| Formula | Space group | System | experiment | Method | Remark | Result |
|---|---|---|---|---|---|---|
| LaY₃V₄O₁₆ | C222 | - | - | DFT-r2SCAN | - | nearest neighbours (V–O) 1.70 Å; nearest neighbours (Y–O) 2.28 Å; nearest neighbours (La–O) 2.44 Å |
| BaMn₂(P₂O₇)₂ | P1̄ | - | - | r2SCAN+U | - | rms displacement along one axis at 298 K (Ba) 0.107 Å; rms displacement along one axis at 298 K (Mn) 0.073 Å; rms displacement along one axis at 298 K (P) 0.073 Å; rms displacement along one axis at 298 K (O) 0.095 Å |
| EuMoO₄F | P2₁/c | temp. 300 K | - | DFT-r2SCAN | - | cubic forces at classical thermal displacements percent of harmonic 15; four phonon percent of heat carrying phonons scattering 20; tunnelling percent of conductivity 15 |
| Na₂ZnSiO₄ | Pc | - | - | DFT-r2SCAN | signs depend on the cell's orientation | piezoelectric strain coefficient (d11) -12.3 pC/N; piezoelectric strain coefficient (d12) -1.1 pC/N; piezoelectric strain coefficient (d13) 11.2 pC/N; piezoelectric strain coefficient (d15) 1.1 pC/N; piezoelectric strain coefficient (d24) -0.9 pC/N; piezoelectric strain coefficient (d26) 13.6 pC/N |
| CuSi₂P₃ | Cc | free carriers (electrons) | - | HSE06 + SOC | - | highest power factor over relaxation time (with a coefficient of at least 100 microvolt per K, 300 K) 11 ×10¹⁰ W/(m K² s) |
| FeSi-type RuSi | P2₁3 | - | - | DFT-r2SCAN | without LO-TO splitting | highest zone-center phonon 446 cm-1 |
| NiPdV₂O₈ | P3̄m1 | - | - | r2SCAN+U | - | rms displacement at 298 K (Ni, c) 0.070 Å; rms displacement at 298 K (Ni, perpendicular to c) 0.079 Å; rms displacement at 298 K (Pd, c) 0.062 Å; rms displacement at 298 K (Pd, perpendicular to c) 0.058 Å; rms displacement at 298 K (V, c) 0.074 Å; rms displacement at 298 K (V, perpendicular to c) 0.061 Å |
| K₂PuCl₆ | P1̄ | - | - | r2SCAN+rVV10 | has imaginary modes | most imaginary phonon frequency -40 cm-1; highest phonon frequency 306 cm-1 |
| Bi4Ti3O12 | Pc | - | - | DFT-r2SCAN | without LO-TO splitting | highest zone-center phonon 852 cm-1 |
| Ba₆N₂Te₃ | R3̄c | temp. 300 K | - | r2SCAN+rVV10 | - | frequency below which heat is carried in 100 nm grains (50%) 37 cm-1; frequency below which heat is carried in 100 nm grains (90%) 241 cm-1 |
| Ca2Pd3O8 | R-3m | at 600 K | - | DFT-r2SCAN | - | lattice thermal conductivity (a) 14 W/(m K); lattice thermal conductivity (b) 14 W/(m K); lattice thermal conductivity (c) 7.7 W/(m K) |
| BaZnAsF | P4/nmm | - | Debye temperature = 292 K (polycrystal, calorimetric, T^3 term of the low-temperature specific heat) | DFT-r2SCAN | - | highest phonon frequency 353 cm-1; highest longitudinal phonon frequency at gamma 353 cm-1; mean phonon frequency 149 cm-1; Debye temperature of the mean phonon frequency 286 K; widest phonon gap 0 cm-1; zero point energy 27.8 meV/atom |